First-principles data

hexagonal lithium iodate, uniaxially strained by +2% along [0001] by LDA => V/N 12 Å³ per atom [observed: unstrained LiIO3 (P63): volume 13.44 Å³/atom (diffraction)]
orthorhombic Pb5S2Se2Te [Amm2] by GGA-PBE => V/N 31 Å³ per atom
Pb2SSe [P4/mmm], +2% uniaxial strain along [001] by MACE-MPA-0 (machine-learned potential) => V/N 29 Å³ per atom
marcasite iron ditelluride by r²SCAN+SOC => V/N 21 Å³ per atom [observed: volume 21.44 Å³/atom (diffraction)]
orthorhombic Ti3Hf [Pmmm] by PET-OMat-S (machine-learned potential) => V/N 19 Å³ per atom
In4TeSe2S [P3m1] by PET-MAD-S 1.6+D3(BJ) (machine-learned potential) => V/N 30 Å³ per atom
trigonal zirconium ditelluride (ZrTe2) [P-3m1], biaxial ε∥ = +1.5%, (0001) plane by PBE+D3(BJ) => V/N 29 Å³ per atom
GaBiO4 [P3121], +3% biaxial strain in the (0001) plane by GGA-PBE => V/N 18 Å³ per atom
rhombohedral SrB2VO6 [R-3] by PBE+U => V/N 12 Å³ per atom
cubic perovskite calcium titanate by GGA-PBEsol => V/N 11 Å³ per atom [observed: CaTiO3 (Pnma): volume 11.17 Å³/atom (298 K, diffraction)]
TiNb2N3 [P-3m1] by SevenNet-l3i5 (machine-learned potential) => V/N 11 Å³ per atom
cubic titanium disulfide (TiS2) [Fm-3m], P = 4 GPa by MACE-MPA-0 (machine-learned potential) => V/N 17 Å³ per atom [observed: TiS2 (C2/m) at ambient pressure: volume 39.12 Å³/atom (diffraction)]
cubic AlAgCaLi [F-43m] by GGA-PBE => V/N 20 Å³ per atom
orthorhombic Pb4S3Se [Imma] by SevenNet-0 (machine-learned potential) => V/N 28 Å³ per atom
monoclinic Ni3PtGeSi3 [Pm], biaxial ε∥ = -2.4%, (001) plane by GGA-PBE => V/N 13 Å³ per atom
orthorhombic Nb4TaN5 [Amm2], biaxial ε∥ = +2.25%, (001) plane by PET-OMat-S (machine-learned potential) => V/N 11 Å³ per atom